Simulation summary

DFT (r2SCAN) gives Co2CuBa2O5 (Immm) a largest local spin magnetic moment μ_spin of 2.490 Bohr magnetons.
hybrid DFT (HSE06) gives CdFe2O4 (I41/amd) (+2% biaxial strain in the (001) plane) a largest local spin magnetic moment μ_spin of 4.213 Bohr magnetons.
DFT (r2SCAN) predicts that orthorhombic CrLuO3 (at 3 GPa) (remark: not the ground state) has a largest local spin magnetic moment μ_spin of 2.366 Bohr magnetons. In the lab, CrLuO3 (orthorhombic perovskite (GdFeO3 type), Pnma) at ambient pressure shows an ordered moment of 2.76 μB (for Cr, 1.5 K, neutron powder diffraction).
PBE+U predicts that Mn5Cr6VO16 (P1) has a largest local spin magnetic moment μ_spin of 4.570 Bohr magnetons.
DFT (PBE) gives Al2GaNi9 (P4/mmm) (+3% uniaxial strain along [100]) a largest local spin magnetic moment μ_spin of 0.250 Bohr magnetons.
DFT (r2SCAN) gives Fe2MgK3F9 (Cmmm) a largest local spin magnetic moment μ_spin of 3.710 Bohr magnetons.
DFT (LDA) gives CrSb2F12 (P-1) a largest local spin magnetic moment μ_spin of 3.370 Bohr magnetons.
DFT (PBE) gives AlCo2La2 (P4/mbm) a largest local spin magnetic moment μ_spin of 0.180 Bohr magnetons.
PBE+U gives TiCoCsF7 (Cmcm) a largest local spin magnetic moment μ_spin of 2.780 Bohr magnetons.
DFT (PBEsol) gives IrTiBr6 (C2/c) a largest local spin magnetic moment μ_spin of 1.075 Bohr magnetons.
DFT (PBEsol) gives CsCl-type ZrCu (remark: doubtful) a largest local spin magnetic moment μ_spin of 0.109 Bohr magnetons.
PBE+D3(BJ) predicts that ReMo2S6 (P3m1) (at 1 GPa) (remark: doubtful) has a largest local spin magnetic moment μ_spin of 0.000 Bohr magnetons.
DFT (PBEsol) predicts that a two-dimensional (2D) nanosheet of NiCl2 (-1.2% biaxial strain in its plane) has a largest local spin magnetic moment μ_spin of 1.441 Bohr magnetons, an energy relative to the unstrained structure of 2.815 meV per atom and a mean in-plane stress (σxx + σyy)/2 (negative in compression) of -0.912 N/m.
DFT (PBE) predicts that Zn3FeV2 (P63/mmc) has a largest local spin magnetic moment μ_spin of 1.900 Bohr magnetons.
DFT (PBEsol) predicts that spinel Cr2ZnS4 (Fd-3m) (-1.5% uniaxial strain along [001]) has a largest local spin magnetic moment μ_spin of 2.716 Bohr magnetons.
hybrid DFT (HSE06) gives MgCr4S8 (R3m) a largest local spin magnetic moment μ_spin of 3.090 Bohr magnetons.